## Cd9Se3Te5S (P3), far pair
OFR2 results
calculated largest energy gap near the Fermi level: 0.504 eV
calculated ε(lowest unoccupied) − ε(highest occupied): 0.504 eV

## Co3Pt5 (Cmmm), neutral Pt monovacancy (V_Pt) (site 3 of 3), 32-atom cell
GGA-PBEsol results
electronic density of states near the Fermi level (within about 0.4 eV): 1.245 states/eV per atom
spin polarisation in the vicinity of the Fermi level: -47.16 %
net μ_spin per cell: 29.19 Bohr magnetons
largest local spin magnetic moment μ_spin: 1.990 Bohr magnetons

## (11-20)-oriented NaF3 surface (R-3m), 3.7 Å film
HSE results
E_vac − E_CBM: 5.25 eV

## Sr4Ti2MoRuO12 (I4/mmm)
MS2 results
remark: doubtful: it includes the strain energy of another functional's geometry
ΔE_f: -2.86 eV per atom

## In3Al2NP4 (Cm), neutral Li in an interstitial position (Li_i), 30-atom cell, from the pure elements
GGA-PBEsol results
defect formation enthalpy ΔH_f: -0.22 eV

## (010)-oriented Li2TeS3 surface (P2_1/c), 17.0 Å film
r²SCAN results
calculated minimum vertical band gap: 0.973 eV
measured: bulk Li2TeS3 (P21/c): optical gap 1.95 eV (at an unstated temperature, from the optical absorption spectrum)

## HfTi3C2 (P-3m1), neutral C monovacancy (V_C) (next to 2 Hf and 4 Ti), 36-atom cell
r2SCAN+SOC results
electronic density of states near the Fermi level (within about 0.4 eV): 0.791 states/eV per atom

## Pt4PdZn5 (P4/mmm)
HSE results
remark: doubtful: it includes the strain energy of another functional's geometry
ΔE_f: -0.73 eV per atom

## TiCrIrZn (F-43m), (110) surface, 8.5 Å film
r²SCAN results
remark: doubtful
work function: 4.55 eV

## TiSnPtS6 (Cm), neutral S monovacancy (V_S) (next to 2 Pt and 1 Ti), 27-atom cell, from the pure elements
rVV10 results
defect formation enthalpy ΔH_f: 1.69 eV

## SiSe2 (Ibam)
HSE06+D3 results
calculated largest energy gap near the Fermi level: 2.949 eV
calculated ε(lowest unoccupied) − ε(highest occupied): 2.949 eV
measured: SiSe2 (phase not stated): band gap 2.4 eV

## B3 BeTe, Ge atom occupying a Te lattice site (Ge_Te), 1 in 27
r²SCAN results
remark: doubtful
substitution energy E_sub: 3.54 eV